DFT results

DFT-PBE run on In4AsSb3 (Amm2), Cd replacing In (next to 2 As and 2 Sb), Cd doping level: 12.5% finished: calculated electronic gap between occupied and empty levels = 0.000 eV
PBEsol+D3 run on AlGaCl6 (C2) finished: formation energy per atom = -1.47 eV/atom
DFT-r2SCAN run on Si6C5Ge (P1), Sb replacing Ge, on 1 of 4 sublattice sites finished: N(E) within ~0.4 eV of E_F = 0.093 states/eV per atom
PBE0 run on WMoS4 (P-6m2), neutral S vacancy (next to 3 Mo), (0001)-oriented, in-plane biaxial strain of -3%, supercell size 24 atoms finished: calculated width of the largest electronic gap close to E_F = 1.580 eV, calculated electronic gap between occupied and empty levels = 1.580 eV [expt.: undoped WMoS4 (alloy, P63/mmc): band gap = 1.4 eV (photoluminescence at ambient conditions)]
DFT-PBEsol run on MgHg3ZnTe5 (Imm2) finished: a = 4.543 Å, unit-cell parameter b = 4.544 Å, unit-cell parameter c = 31.92 Å
SevenNet-l3i5 (machine-learned potential) run on Nb6HgSn (Pm-3) finished: formation energy per atom = -0.03 eV/atom
WC run on ScZnAlO4 (R3m), neutral O vacancy (next to 1 Al and 3 Zn), -3% biaxial strain in the (0001) plane of the ordered structure, 28-atom supercell, referenced to the pure elements (remark: doubtful: it includes the strain energy of another functional's geometry) finished: formation energy = 4.27 eV
DFT-PBE run on BP, sheet finished: mean nearest-neighbour distance = 1.855 Å, height difference Δz between the highest and lowest atoms = 0.000 Å, mean nearest-neighbour (NN) distance of phosphorus for a coordination number of 3 = 1.855 Å
optB88-vdW run on Nb2AsP (Pmm2), (100) surface, 15.2 Å film (remark: doubtful: it includes the strain energy of another functional's geometry) finished: E_surf = 2.41 J m⁻²
PBE+D3(BJ) run on Mo2Ta2S7Se (P3m1), neutral Mo vacancy (site 1 of 2), calculated in a cell of 36 atoms finished: mean outward relaxation of the nearest neighbours around the defect = 0.028 Å, largest displacement of a host atom = 0.326 Å
DFT-PBEsol run on In (indium), slab cut parallel to the (110) plane, ~10 Å thick, outermost In replaced by Li finished: E_vac − E_F = 3.29 eV
DFT-PBEsol run on C14 CaMg2 (10-10), 16.2 Å thick film finished: E_surf = 0.70 J m⁻²
DFT-PBE run on GeSi3O8 (010) (Immm), 9.1 Å thick film finished: CBM depth below vacuum = 4.90 eV
PBE+D3 run on PbMgO2 (P4/nmm), (100) surface, 9.6 Å film finished: CBM depth below vacuum = 3.42 eV
DFT-PBEsol run on Li4NF (001) (I41/a), 7.4 Å thick film finished: valence band maximum below the vacuum level = 2.49 eV
DFT (LDA) run on BaSnGe2 (Cmcm) finished: formation energy per atom = -0.46 eV/atom
DFT-PBEsol run on Al6Sb5As (Pm), Ge replacing Sb (site 2 of 5), on 1 of 10 sublattice sites finished: substitutional energy = 0.75 eV
DFT-PBE run on Sr2PdZnSi6 (Cm) finished: mean atomic volume = 19.2 Å³/atom
DFT-r2SCAN run on Si7Ge6Sn (Cm) finished: calculated width of the largest electronic gap close to E_F = 0.324 eV, calculated electronic gap between occupied and empty levels = 0.324 eV
rev-vdW-DF2 run on Sb2S3 (R-3m), Cl substituting for S (3-fold site), 1 in 21 finished: calculated width of the largest electronic gap close to E_F = 0.369 eV, calculated electronic gap between occupied and empty levels = 0.000 eV [expt.: undoped Sb2S3 (orthorhombic): band gap = 1.7 eV (0 K, approximate)]
DFT-r2SCAN run on ZrTi2Ga4 (I4/mmm), neutral Ga vacancy, 28-atom cell finished: mean outward relaxation of the nearest neighbours around the defect = -0.057 Å, largest displacement of a host atom = 0.070 Å
PBE+D3(BJ) run on SnGeSe4 (P2/m), +1.5% equibiaxial strain in (100) ∥ hexagonal {0001} finished: N(E) within ~0.4 eV of E_F = 0.262 states/eV per atom
vdW-DF-cx run on BaNiS2 (100) (P4/nmm), 10.8 Å thick film finished: E_vac − E_F = 4.02 eV
DFT-PBEsol run on Si2CGe (11-20) (R3m), 7.0 Å thick film finished: E_surf = 1.22 J m⁻²
HSE06@PBE run on β-germanium(IV) nitride (0001) (P63/m), 4.7 Å thick film finished: calculated bandgap energy = 1.25 eV
TPSS run on H4MnO2BrCl (Cm) (remark: doubtful: it includes the strain energy of another functional's geometry) finished: enthalpy of mixing ΔH_mix from the C2/m end members H4MnO2Cl2 and H4MnO2Br2 = 2.932 meV atom⁻¹
DFT-PBE run on MgCuSn (F-43m), neutral Sn vacancy, supercell size: 24 atoms, reference: pure elements (remark: doubtful) finished: formation energy = 2.06 eV
DFT-HSE06 run on GeSb2Te4 (GST124), two-dimensional (2D) nanosheet finished: valence band maximum below the vacuum level = 4.97 eV
HSE06@PBE run on A-type Y2O3 (P-3m1) finished: calculated bandgap energy = 5.90 eV [expt.: Y2O3 (cubic, Ia-3): band gap = 5.6 eV]
DFT-PBEsol run on Al4Ni3Ag (R-3m) (remark: doubtful: it includes the strain energy of another functional's geometry) finished: formation energy per atom = -0.27 eV/atom
DFT-r2SCAN run on CsI, (001) film, about 12 Å thick, with K for the outermost Cs finished: valence band maximum below the vacuum level = 5.93 eV
DFT-PBE run on Ni (nickel), slab cut parallel to the (111) plane, ~12 Å thick, outermost Ni replaced by Cu finished: magnetic moment = 0.35 Bohr magnetons per atom